Simulation summary

tetragonal IrPdGe4 (space group P4/mmm), fixed IrNiGe4 cell by DFT-PBEsol → lowest Γ-point phonon frequency excluding acoustic modes (imaginary reported as negative) 91.46 1/cm
trigonal HgAlSI (space group P3m1) by DFT-r2SCAN → lowest Γ-point phonon frequency excluding acoustic modes (imaginary reported as negative) 16.95 1/cm
MgY2Rh2 (space group Immm) by MACE-MPA-0 (machine-learned potential) → lowest Γ-point phonon frequency excluding acoustic modes (imaginary reported as negative) 90.65 1/cm
anatase TiO2, uniaxial strain ε = -0.75% along [100] by DFT-r2SCAN → lowest Γ-point phonon frequency excluding acoustic modes (imaginary reported as negative) 138.0 1/cm, average electronic part of the relative permittivity 6.002, direction-averaged n(0) 2.450; vs measured: unstrained TiO2 (anatase, I41/amd): electronic permittivity 6.25 (at 600 nm), refractive index 2.5 (rounded value)
Ga5P2As3 (space group I-4m2) by MACE-MPA-0 (machine-learned potential) → lowest Γ-point phonon frequency excluding acoustic modes (imaginary reported as negative) 62.42 1/cm
tetragonal Sr2PdCuN (space group P4/mmm) by HSE12 → lowest Γ-point phonon frequency excluding acoustic modes (imaginary reported as negative) 53.64 1/cm
tetragonal copper nitroprusside (FeCuC5N6O), biaxially strained by +2.4% in the (001) plane, cell otherwise fixed by DFT-r2SCAN → lowest Γ-point phonon frequency excluding acoustic modes (imaginary reported as negative) 34.96 1/cm
cubic MgO2 (space group Pa-3), (001)-plane biaxial strain: -4.5% by DFT-PBEsol → lowest Γ-point phonon frequency excluding acoustic modes (imaginary reported as negative) 197.6 1/cm
trigonal BiTeF (space group P3m1) by DFT (LDA) (remark: doubtful: it relaxed to a cell whose proportions differ from the given one's by over 8%) → lowest Γ-point phonon frequency excluding acoustic modes (imaginary reported as negative) 105.1 1/cm
cubic LiHfPtTl (space group F-43m) by DFT-PBEsol → lowest Γ-point phonon frequency excluding acoustic modes (imaginary reported as negative) 123.2 1/cm, average electronic part of the relative permittivity 18.51, direction-averaged n(0) 4.302, double refraction (ne − no) 0.000
rhombohedral ordered Mg0.5Cd0.5O (space group R-3m), (0001)-plane biaxial strain: +1.6% by DFT-PBEsol → lowest Γ-point phonon frequency excluding acoustic modes (imaginary reported as negative) 153.4 1/cm, Tr(κL)/3 at 300 K 6.282 W/(m K), basal-plane (⊥ c) lattice thermal conductivity at T = 300 K 6.471 W/(m K), κL along the c axis at 300 K 5.902 W/(m K), directionally averaged lattice thermal conductivity at 300 K without isotope scattering 6.402 W/(m K)
rhombohedral ordered Sr0.5Ca0.5Br (space group R-3m), uniaxial strain ε = -3% along [1-100] by DFT-HSE06 → lowest Γ-point phonon frequency excluding acoustic modes (imaginary reported as negative) 24.57 1/cm
tetradymite-type Sb2SeTe2 (space group R-3m), sheared by +2.25% between the [1-100] and [0001] axes by PET-OMAD-S+D3(BJ) (machine-learned potential) → lowest Γ-point phonon frequency excluding acoustic modes (imaginary reported as negative) 49.26 1/cm
B11 TiAg (space group P4/nmm) by DFT (LDA) → lowest Γ-point phonon frequency excluding acoustic modes (imaginary reported as negative) 101.0 1/cm
orthorhombic Sn4GePb3 (space group Pmm2) by DFT-PBEsol → lowest Γ-point phonon frequency excluding acoustic modes (imaginary reported as negative) 13.05 1/cm
tetragonal MgMnP (space group P4/nmm) by DFT-PBEsol → lowest Γ-point phonon frequency excluding acoustic modes (imaginary reported as negative) 191.4 1/cm
trigonal LiInGeF6 (space group P312) by DFT-r2SCAN → lowest Γ-point phonon frequency excluding acoustic modes (imaginary reported as negative) 48.94 1/cm, average electronic part of the relative permittivity 2.446, direction-averaged n(0) 1.564, double refraction (ne − no) 0.020
rhombohedral ordered Ba0.5Sr0.5HfO3 (space group R3), sheared by +0.75% between the [0001] and [11-20] axes by DFT-r2SCAN → lowest Γ-point phonon frequency excluding acoustic modes (imaginary reported as negative) 103.3 1/cm, average electronic part of the relative permittivity 3.733, direction-averaged n(0) 1.932
monoclinic PbScO2F (space group P2_1/m) by SevenNet-0 (machine-learned potential) → lowest Γ-point phonon frequency excluding acoustic modes (imaginary reported as negative) 57.89 1/cm
rhombohedral InGeS (space group R-3m) by rVV10 → lowest Γ-point phonon frequency excluding acoustic modes (imaginary reported as negative) 40.91 1/cm
trigonal Ba3Mg2Cu2P4 (space group P-3m1) by MACE-MPA-0 (machine-learned potential) → lowest Γ-point phonon frequency excluding acoustic modes (imaginary reported as negative) 52.23 1/cm
rock-salt CaO (space group Fm-3m), +1.5% shear strain between [110] and [001] by DFT-PBEsol → lowest Γ-point phonon frequency excluding acoustic modes (imaginary reported as negative) 273.1 1/cm
hexagonal Al2InP3 (space group P6_322) by GFN1-xTB (tight binding) → lowest Γ-point phonon frequency excluding acoustic modes (imaginary reported as negative) 79.18 1/cm
tetragonal Ni2CuGa4 (space group I4/mmm) by DFT-HSE06 → lowest Γ-point phonon frequency excluding acoustic modes (imaginary reported as negative) 59.01 1/cm
rhombohedral ordered Ga0.375Al0.625Sb (space group R3m) by PET-OMAD-S (machine-learned potential) → lowest Γ-point phonon frequency excluding acoustic modes (imaginary reported as negative) 24.30 1/cm, Tr(κL)/3 at 300 K 25.53 W/(m K), basal-plane (⊥ c) lattice thermal conductivity at T = 300 K 27.37 W/(m K), κL along the c axis at 300 K 21.84 W/(m K), directionally averaged lattice thermal conductivity at 300 K without isotope scattering 25.94 W/(m K)
orthorhombic TiRh5 (space group Cmmm), +2% strain along [001], no Poisson relaxation by PET-MAD-S 1.6 (machine-learned potential) → lowest Γ-point phonon frequency excluding acoustic modes (imaginary reported as negative) 120.4 1/cm
tetragonal AuAl3As2Se2 (space group P-4m2) by DFT-r2SCAN → lowest Γ-point phonon frequency excluding acoustic modes (imaginary reported as negative) -30.56 1/cm
monoclinic MgAg2Al2 (space group C2/m), 4.5 GPa by EAM (force field) (remark: doubtful: it relaxed to a cell whose proportions differ from the given one's by over 8%) → lowest Γ-point phonon frequency excluding acoustic modes (imaginary reported as negative) 34.41 1/cm
tetragonal RuPt (space group P4/mmm), sheared by +1.8% between the [100] and [001] axes by optB88-vdW → lowest Γ-point phonon frequency excluding acoustic modes (imaginary reported as negative) 146.8 1/cm
Zr2AgIn (space group Pmmm) by DFT-HSE06 → lowest Γ-point phonon frequency excluding acoustic modes (imaginary reported as negative) 93.81 1/cm
trigonal HgB2C8N8 (space group P-3m1) by r2SCAN+D3(BJ) → lowest Γ-point phonon frequency excluding acoustic modes (imaginary reported as negative) 16.51 1/cm
orthorhombic ZnP2 (space group Pna2_1) by DFT-r2SCAN → lowest Γ-point phonon frequency excluding acoustic modes (imaginary reported as negative) 87.99 1/cm, Tr(κL)/3 at 300 K 20.92 W/(m K), directionally averaged lattice thermal conductivity at 300 K without isotope scattering 21.61 W/(m K); vs measured: ZnP2 (P41212): thermal conductivity 14 W/(m K) (single crystal, 300 K)